DFT results

We ran WC on ScWMo4 (space group C2/m) (+2% uniaxial strain along [001]) and found that its density of states within about 0.2 eV of the Fermi level is 0.710 states/eV per atom.
We ran mBJ on Rb2PbCd2Se4 (space group No. 12) and found that its computed band gap is 2.31 eV.
When C12H12F4CuN2 (space group No. 2) is calculated with HSE06+D3(BJ) (remark: doubtful), the hole mass (harmonic mean over directions) is 1.449 m_e.
We ran PET-MAD-S 1.6+D3(BJ) (machine-learned potential) on Cd2Mg4S3Se3 (space group P3m1) and found that its elastic constant C44 is 15.47 GPa, its Poisson's ratio (Hill average) is 0.354, its longitudinal speed of sound in a polycrystal is 4.632 km/s, its transverse speed of sound in a polycrystal is 2.202 km/s and its elastic Debye temperature is 252.7 K.
In the lab, ZrSiO4 (I41/amd) shows a volume of 10.95 Å³/atom (diffraction). When ZrSiO4 (space group Cmmm) is calculated with vdW-DF3-opt1, the volume is 10.4 Å³/atom.
We ran GGA-PBEsol on RhCo3Ni2Ga6 (space group No. 139) and found that its computed band gap is 0.00 eV.
When Nb2Cr3N5 (space group P-6m2) is calculated with DFT-LDA, the density of states within about 0.2 eV of the Fermi level is 0.697 states/eV per atom.
We ran GGA-PBEsol on Ni6SiGe (space group No. 123) (-2% [100] uniaxial strain) and found that its energy relative to the unstrained cell is 3.107 meV/atom and its uniaxial stress, positive in tension is -4.127 GPa.